Simulation summary

CeRu4Sb12 in Im-3 / GGA-PBEsol / bulk modulus B: 107 GPa [experiment: bulk modulus 96.6 GPa (filled skutterudite, single crystal, 4.2 K, ultrasonic phase comparison)]
CaC2-type lutetium dicarbide in I4/mmm, No. 139 / HSE06+D3 / ΔHf: -0.22 eV per atom [experiment: formation enthalpy -117 kJ/mol (298 K)]
rutile MnF2 in P42/mnm / HSEsol / cell parameter a: 4.841 Å / unit-cell edge length c: 3.276 Å [experiment: a = 4.885 Å (rutile, 298 K, X-ray diffraction)]
Ca2Fe2O5 in Pnma / r2SCAN+U / rigidity modulus μ of the isotropic aggregate: 60.2 GPa / Young's modulus (isotropic average): 158 GPa / aggregate Poisson's ratio: 0.309 / elastic stiffness c11: 211 GPa / elastic stiffness c12: 94.5 GPa / elastic stiffness c13: 96.1 GPa
sylvanite AgAuTe4 / B3LYP / average volume per atom: 33.3 Å³/atom [experiment: volume 27.81 Å³/atom (diffraction)]
foordite (tin niobate), single point on the r2SCAN geometry / LC-ωPBE / calculated Eg: 7.26 eV [experiment: band gap 2.4 eV]
C16 Zr2Ni in I4/mcm / BEEF-vdW, with its ensemble's spread / ΔHf: -0.33 eV per atom [experiment: formation enthalpy -93.5 kJ/mol (by direct synthesis calorimetry)]
orthorhombic KV4O10 in Cmcm, No. 63 / r2SCAN+rVV10 (remark: in its own antiferromagnetic order) / total magnetic moment per atom: 0.00 Bohr magnetons per atom
Re2C in P63/mmc / BEEF-vdW / rigidity modulus μ of the isotropic aggregate: 264 GPa / Young's modulus (isotropic average): 648 GPa / aggregate Poisson's ratio: 0.225 / elastic stiffness c11: 716 GPa / elastic stiffness c12: 216 GPa / elastic stiffness c13: 192 GPa
trigonal calcium hydroxide in P-3m1, No. 164 / RPBE (remark: the highest polar mode's) / zone-center transverse-optic mode frequency ωTO: 3748 cm⁻¹
A15 Nb3Ir / vdW-DF-cx / vL: 5.72 km/s / transverse sound velocity: 3.04 km/s / ΘD: 390 K [experiment: Debye temperature 409 K (A15)]
orthorhombic cesium tetrachlorocuprate in Pnma, No. 62 / MS2 / spin magnetic moment of Cu: 0.63 μ_B
CsCl-type TlI in Pm-3m / rVV10 / average volume per atom: 38.1 Å³/atom [experiment: volume 36.99 Å³/atom (diffraction)]
rhombohedral cesium germanium chloride in R3m, No. 160, at the r2SCAN+rVV10 geometry / G0W0 from HSE06 / calculated direct band gap: 3.53 eV
cubic potassium hexaboride in Pm-3m, No. 221 / LDA / cell parameter a: 4.161 Å [experiment: a = 4.233 Å (cubic)]
KAg2SbS4 in I-42m / GGA-PBEsol / cell parameter a: 6.699 Å / unit-cell edge length c: 8.816 Å [experiment: a = 6.886, c = 8.438 Å (crystal structure determination)]
hexagonal Eu9MgB20O41S2 in P6_3/m, No. 176 / r2SCAN+D3 / total magnetic moment per atom: 0.78 Bohr magnetons per atom
gallium phosphide / revPBE / elastic stiffness c33: 120 GPa / elastic stiffness c44: 62.9 GPa / elastic stiffness c66: 62.9 GPa [experiment: C44 70.33 GPa (single crystal, 300 K)]
orthorhombic strontium hydroxide in Pnma, No. 62 / optB88-vdW / calculated direct band gap: 4.31 eV
tetragonal Ba4Ga4SnSe12 in P-42_1c, No. 114 / revPBE+D3 / average volume per atom: 28.2 Å³/atom [experiment: volume 28.69 Å³/atom (153 K, diffraction)]
Ba3NiSb2O9 in P63mc / r2SCAN0 / ΔHf: -2.36 eV per atom
K2Ca(CO3)2 in R-3m / BEEF-vdW / elastic stiffness c33: 46.8 GPa / elastic stiffness c44: 12.7 GPa / elastic stiffness c66: 38.2 GPa
Rh2TiSn in I4/mmm / HSE06, corrected for spin-orbit coupling / ΔHf: -0.97 eV per atom
tetragonal TmAu2 in I4/mmm, No. 139 / r2SCAN+D3 / average volume per atom: 19.6 Å³/atom [experiment: volume 19.69 Å³/atom (diffraction)]